DFT results

Task: estimate the HISS result for InTa4GeN2 (space group P-6m2, no. 187) (cell parameters taken from V4InGeN2).
Answer: density of states within about 0.2 eV of the Fermi level 0.297 states/eV per atom

Q: What does PBEsol give for Pb2Hf (space group P2_1/m, no. 11)?
A: The lattice constant a is 4.268 Å, the lattice constant b is 4.405 Å, the lattice constant c is 8.087 Å, the density is 13.42 g/cm³, the mean distance to the nearest neighbour is 3.078 Å and the mean distance from Hf to its 12 nearest neighbours is 3.283 Å.

Task: estimate the r2SCAN result for Ta2SiGe3 (space group P3m1).
Answer: density 7.268 g/cm³, mean distance to the nearest neighbour 2.468 Å, lattice constant a 3.846 Å, lattice constant c 10.84 Å and mean distance from the Ta site to its 4 nearest neighbours 2.533 Å

Task: estimate the PBEsol result for zircon-type VScO4 (space group I4_1/amd, no. 141) (under 6 GPa) (remark: without LO-TO splitting).
Answer: highest zone-center phonon 953 cm-1
When VScO4 (I41/amd) at ambient pressure is measured, the highest zone-centre phonon is 914.2 cm⁻¹ (powder, Raman).

Q: What does HISS give for Na4Au2PBi (space group Amm2, no. 38)?
A: The transverse speed of sound in a polycrystal is 1.529 km/s and the elastic Debye temperature is 174.7 K.

Task: estimate the PBEsol result for SrCaSi (space group F-43m, no. 216).
Answer: electron effective mass 0.46 m_e

Q: What does PBEsol give for bcc Nb ((001) plane strained biaxially by -2%)?
A: The volume is 17.1 Å³/atom.
Experiment gives unstrained Nb (Im-3m) a volume of 18.56 Å³/atom (diffraction).

Task: estimate the r2SCAN result for AlIn2PAs2 (space group Cm, no. 8).
Answer: electron effective mass 0.08 m_e

Task: estimate the PBEsol result for orthorhombic PtSi (uniaxial strain ∥ [001]: +2%).
Answer: volume 15.0 Å³/atom
Experimentally, unstrained PtSi (Pnma) has a volume of 14.95 Å³/atom (diffraction).

Q: What does optPBE-vdW give for SnTe (space group R-3m, no. 166) (ε_biax = +1.5% in the (0001) plane, all other strains zero)?
A: The theoretical band gap is 0.00 eV.
In experiments on unstrained SnTe (NaCl type, Fm-3m), the band gap is 0.3 eV.

Task: estimate the WC result for MgS (space group F-43m).
Answer: volume 23.0 Å³/atom
As measured, MgS (Fm-3m) has a volume of 17.61 Å³/atom (diffraction).

Q: What does AM05 give for YSH (space group P-6m2, no. 187)?
A: The theoretical smallest direct gap is 1.974 eV.

Task: estimate the PBEsol result for Al2Os2YB (space group P4/mmm, no. 123) (remark: without LO-TO splitting).
Answer: highest zone-center phonon 660 cm-1

Task: estimate the PBEsol result for RbC2N2I3 (space group Pmmn, no. 59).
Answer: lattice constant a 6.941 Å, lattice constant b 15.91 Å, lattice constant c 4.388 Å, density 3.551 g/cm³ and mean distance to the nearest neighbour 1.864 Å

Task: estimate the r2SCAN result for BiY6O12 (space group R-3, no. 148) (remark: without LO-TO splitting).
Answer: highest zone-center phonon 629 cm-1

Q: What does HSE06 give for Al2NP (space group P3m1) (at 5 GPa)?
A: The theoretical smallest direct gap is 0.343 eV.

Task: estimate the optB88-vdW result for InScBi2O (space group P4/mmm, no. 123).
Answer: volume 24.0 Å³/atom

Task: estimate the mTASK result for AuNa4HCl2 (space group P2/m, no. 10) (remark: doubtful).
Answer: hole mass (harmonic mean over directions) 0.776 m_e

Q: What does optB88-vdW give for Ga2AgNaTe4 (space group I-4, no. 82)?
A: The formation energy is -0.39 eV/atom.

Q: What does EAM (force field) give for Co3Al3Ta2 (space group C222, no. 21) (remark: doubtful: it relaxed to a cell whose proportions differ from the given one's by over 8%)?
A: The volume is 14.5 Å³/atom.

Q: What does PBEsol give for Ru3Nb (space group Pmm2, no. 25)?
A: The density of states within about 0.2 eV of the Fermi level is 1.066 states/eV per atom, the mean Fermi velocity is 3.636 10⁵ m/s, the Drude plasma energy (mean over directions) is 6.053 eV and the resistivity times mean free path, ρλ (mean over directions) is 6.345 10⁻¹⁶ Ω m².

Task: estimate the LDA result for PbSn (space group R-3m) (-3% uniaxial strain along [1-100]).
Answer: density of states within about 0.2 eV of the Fermi level 0.132 states/eV per atom, energy relative to the unstrained cell 4.879 meV/atom and uniaxial stress, positive in tension -1.516 GPa

Task: estimate the PBEsol result for PdAlO2 (space group R-3m).
Answer: lowest optical phonon at the zone centre (negative if imaginary) 174.4 cm⁻¹

Task: estimate the BLYP result for Ga2Ir2YMg (space group P-3m1, no. 164) ((0001) plane strained biaxially by +2%).
Answer: density of states within about 0.2 eV of the Fermi level 0.325 states/eV per atom

Q: What does PBEsol give for Ca2GeO4 (space group Ama2, no. 40)?
A: The formation energy is -2.57 eV/atom.

Task: estimate the WC result for LaNa2KI6 (space group R3, no. 146).
Answer: volume 41.9 Å³/atom

Task: estimate the r²SCAN+D3(BJ)+SOC result for ZnTe (space group F-43m).
Answer: volume 28.1 Å³/atom
Measurements on ZnTe (F-43m) find a volume of 28.22 Å³/atom (diffraction).

Task: estimate the WC result for TiZr3 (space group Pmm2).
Answer: density of states within about 0.2 eV of the Fermi level 1.158 states/eV per atom

Task: estimate the r2SCAN result for Al8As7N (space group F-43m, no. 216).
Answer: volume 20.9 Å³/atom

Task: estimate the r2SCAN result for PdFrS2 (space group Cmcm, no. 63).
Answer: density 4.284 g/cm³, mean distance to the nearest neighbour 2.632 Å, lattice constant a 6.298 Å, lattice constant b 13.99 Å, lattice constant c 6.923 Å and mean distance from the S site to its 2 nearest neighbours 2.309 Å

Q: What does TM give for Pd6Te3Se (space group R3)?
A: The volume is 20.2 Å³/atom.

Task: estimate the PBEsol result for Cr4TaTi (space group F-43m, no. 216) ((110) plane strained biaxially by -1%).
Answer: volume 13.1 Å³/atom